Gd₃ScO₆ (space group Cmc2₁, #36) was studied in r²SCAN+U ΔSCF, scaled to measurement, where its estimated energy of the first Ce³⁺ 4f–5d absorption band equals 2.45 eV.
Within DFT (r2SCAN), ScCo6Ge6 (space group P6/mmm) is found to have a volumetric mass density of 8.32 g/cm3, an E_compound − E_competing phases of 35 meV/atom, a cohesion energy of 4.49 eV atom⁻¹ and a DOS at EF of 0.36 per eV per atom.
BaLaAu₃Zn (space group P2₁/m, #11) was studied in DFT (r2SCAN), where its enthalpy of formation equals -0.78 eV atom⁻¹.
Within DFT (r2SCAN), AcPd₃ (space group Pm3̄m, #221) is found to have an enthalpy of formation of -0.75 eV atom⁻¹.
Sr2CaWO6 (space group P21/c) was studied in a hybrid's calculation of manganese's light (HSE06 ΔSCF on r²SCAN+U's structure, scaled to measurement), where its Mn²⁺ emission energy equals 1.89 eV.
Within r²SCAN+rVV10, Ca₂Cd₂As₂Se (space group R3̄m, #166) is found to have a volumetric mass density of 5.17 g/cm3, an E_compound − E_competing phases of 10 meV/atom and a cohesion energy of 3.46 eV atom⁻¹.
LaCo₂B₂ (space group I4/mmm, #139) was studied in DFT (r2SCAN), where its enthalpy of formation equals -0.44 eV atom⁻¹.
VBe3 (space group P63/mmc) was studied in DFT (r2SCAN), where its volumetric mass density equals 3.49 g/cm3, its E_compound − E_competing phases equals 120 meV/atom, its cohesion energy equals 4.11 eV atom⁻¹ and its DOS at EF equals 0.29 per eV per atom.
Na3Sn2GeP3 (space group P31m) was studied in r²SCAN+rVV10, where its modulus of rigidity (G) equals 23 GPa and its Young's modulus E equals 57 GPa.
Within r²SCAN+U, MnFe2Sb2(PO4)6 (space group R-3) is found to have a bulk modulus B of 73 GPa.
The neutral oxygen vacancy (V_O) in PbBe₄TiO₇ (space group P6₃mc, #186) (O-rich) was studied in DFT (r2SCAN), where its defect formation enthalpy ΔHf equals 6.64 eV.
Y₁₇Zr₂N₂₁ (space group C2/m, #12) was studied in DFT (r2SCAN), where its enthalpy of formation equals -1.80 eV atom⁻¹.
Within DFT (r2SCAN), SrLa₃Al₄O₁₂ (space group R3̄m, #166) is found to have a modulus of rigidity (G) of 115 GPa and a Young's modulus E of 290 GPa.
Within DFT (r2SCAN), Sc2Ti3CN4 (space group I4/mmm) is found to have a bulk modulus B of 249 GPa.
Within r²SCAN+rVV10, TlBH4 (space group F-43m) is found to have a volumetric mass density of 4.83 g/cm3, an E_compound − E_competing phases of 15 meV/atom and a cohesion energy of 3.07 eV atom⁻¹.
Within DFT (r2SCAN), LiNbN₂ (space group I4̄2d, #122) is found to have a volume per atom of 13.1 Å³ per atom.
Within r²SCAN+rVV10, Ba₈Pt₃Bi₃ (123̄2) (space group R3, #146) is found to have a surface energy per unit area of 0.58 J/m².
Pb₂Mn₃O₈ (space group C2/m, #12) was studied in r²SCAN+U, where its modulus of rigidity (G) equals 35 GPa and its Young's modulus E equals 88 GPa.
Ag₄SnGe₃P₄H₁₂I₈Br₄ (space group P1, #1) was studied in a calculation of effective masses (r²SCAN on HSE06's structure, without spin-orbit coupling), where its abs(Ev↑ − Ev↓) equals 0.00 eV.
The (100) surface of NaBiSe2 (space group P41212) was studied in DFT (r2SCAN), where its surface energy per unit area equals 0.27 J/m².
NiSeS (space group Imma, #74) was studied in DFT (r2SCAN), where its magnetization M equals 0.00 μB per atom.
Within hybrid DFT (HSE06), LiAlSnF₈ (space group P1̄, #2) is found to have a computed band gap of 7.16 eV.
Ta3Si4N9 (space group P-6m2) was studied in DFT (r2SCAN), where its magnetization M equals 0.04 μB per atom.
Within DFT (r2SCAN), an isolated O impurity in Nb₉Mo₂C₉ (space group P1̄, #2) is found to have a solution energy of O on the C site of -2.35 eV, a solution energy of O on the C site at saturation of 1.30 eV and a misfit volume of substitutional oxygen on the carbon sublattice of -1.3 Å3.